CaLa2Au (R-3m) by r2SCAN meta-GGA => enthalpy of formation -0.31 eV atom⁻¹
Ca7MgSeSTe6 (Pm) by DFT (PBEsol) => enthalpy of formation -1.52 eV atom⁻¹
silicon dioxide (C222₁, orthorhombic), +3% uniaxial strain along [001] by r2SCAN+D3(BJ) => strain-induced change in total energy 2.142 meV/atom, axial stress under uniaxial loading (tensile positive) 1.471 GPa
Al₂BGaN₄ (I-42m, tetragonal) by vdW-DF2 => enthalpy of formation -1.05 eV atom⁻¹
wurtzite indium(III) antimonide by PET-OMAD-S (machine-learned potential) (remark: without LO-TO splitting) => highest-frequency Γ mode without LO–TO splitting 174 cm⁻¹; vs observed: InSb (zinc blende, F-43m): highest zone-centre phonon 180 cm⁻¹ (Raman spectroscopy)
CdAlSiN3 (P21) by HSE06 hybrid DFT => shortest Al nearest-neighbour distance 1.859 Å, longest Al bond length in the first coordination shell 1.914 Å
HP-bismuth trioxide (P31c, trigonal), -1.6% biaxial strain in the (10-10) plane by HSE06 hybrid DFT => calculated E_g^dir 2.688 eV, strain-induced change in total energy 2.399 meV/atom, average in-plane stress (tensile positive) -1.483 GPa; vs observed: unstrained Bi2O3 (β, tetragonal, P-421c): band gap 2.58 eV
Mg₃MoP₄ (Pmn2₁, orthorhombic) by PET-OMAD-S (machine-learned potential) (remark: without LO-TO splitting) => highest-frequency Γ mode without LO–TO splitting 424 cm⁻¹
Tl2SCl6 (Immm) by HSE06 hybrid DFT => calculated band gap E_g 2.98 eV
Ge₂Rh (Fm-3m, cubic), on the lattice of RhSn2 by LDA (VWN) => density of electronic states g(E) within roughly 0.2 eV on either side of the Fermi level 0.536 states/eV per atom, average band velocity magnitude at E_F 6.291 10⁵ m/s
β-bismuth tetratitanate by DFT (PBEsol) => lowest zone-center optical phonon frequency (negative if imaginary) -25.65 cm⁻¹
Pb₅Se₄Te (R3m, rhombohedral) by AM05 (remark: doubtful: it includes the strain energy of another functional's geometry) => enthalpy of formation -0.33 eV atom⁻¹